{"formula": "MoRhCoCu", "sg": "F4̄3m", "xc": "LDA", "remark": "not the ground state; doubtful", "formation energy from the elements [eV per atom]": 0.09}
{"formula": "Ba2Sr2Zn", "sg": "I4/mmm", "xc": "r2SCAN", "atomic volume [Å³/atom]": 48.8}
{"formula": "AsPTe₂S₄", "sg": "P1", "xc": "r2SCAN", "remark": "doubtful", "effective mass of electrons [m0]": 0.34}
{"formula": "MnCd₂", "sg": "P4/mmm", "xc": "r2SCAN", "remark": "not the ground state", "lowest zone-center optical phonon frequency (negative if imaginary) [1/cm]": 43.57}
{"formula": "Ta₂Nb₄As₃Bi₃", "sg": "Cm", "case": "under biaxial strain of -3% in the (100) plane", "xc": "PBEsol", "atomic volume [Å³/atom]": 19.2}
{"formula": "InGaMgO₄", "sg": "R3m", "xc": "r2SCAN", "VRH shear modulus G [GPa]": 66.96, "E_VRH [GPa]": 177.4, "elastic constant C11 [GPa]": 258.5, "elastic constant C12 [GPa]": 140.6, "elastic constant C13 [GPa]": 117.5}
{"formula": "palladium silicide (Pd₂Si)", "sg": "P6̄2m", "case": "under biaxial strain of -1% in the (112̄0) plane", "xc": "r2SCAN", "atomic volume [Å³/atom]": 14.0, "expt.": "unstrained Pd2Si (P-62m): volume 13.94 Å³/atom (diffraction)"}
{"formula": "C₇H₃ClN₂O₂", "sg": "P1̄", "case": "+1.6% [010] uniaxial strain", "xc": "rVV10", "atomic volume [Å³/atom]": 12.1, "expt.": "unstrained C7H3ClN2O2 (P-1): volume 12.91 Å³/atom (294 K, diffraction)"}
{"formula": "WSBr₂I₂", "sg": "P1", "xc": "MS-B86bl", "remark": "doubtful: it includes the strain energy of another functional's geometry", "formation energy from the elements [eV per atom]": -0.18}
{"formula": "ScFeAl2", "sg": "Cmcm", "case": "spins alternating (001) planes", "xc": "PBEsol", "atomic volume [Å³/atom]": 15.6}
{"formula": "NbMo₂SiC₄", "sg": "P3m1", "case": "P3m1 chemical order, 20% hetero-pairs", "xc": "PBEsol", "density of states N(E) averaged over approximately E_F ± 0.4 eV [states/eV per atom]": 0.474}
{"formula": "CdMnOS", "sg": "Pmmn", "case": "AFM ↑↓↑↓", "xc": "WC", "remark": "doubtful", "energy relative to the ferromagnetically initialized state [meV per Mn atom]": -67.36}
{"formula": "KAlSe2", "sg": "I-42d", "xc": "PBEsol", "lowest zone-center optical phonon frequency (negative if imaginary) [1/cm]": 48.80}
{"formula": "H₄MnP₃NS₆", "sg": "R3", "xc": "r2SCAN", "atomic volume [Å³/atom]": 17.6}
{"formula": "YAlSi₂", "sg": "P3̄m1", "xc": "HISS", "theoretical E_gap [eV]": 0.00}
{"formula": "BaHfP2O8", "sg": "P-3m1", "xc": "MACE-MPA-0+D3(BJ) (machine-learned potential)", "atomic volume [Å³/atom]": 15.2}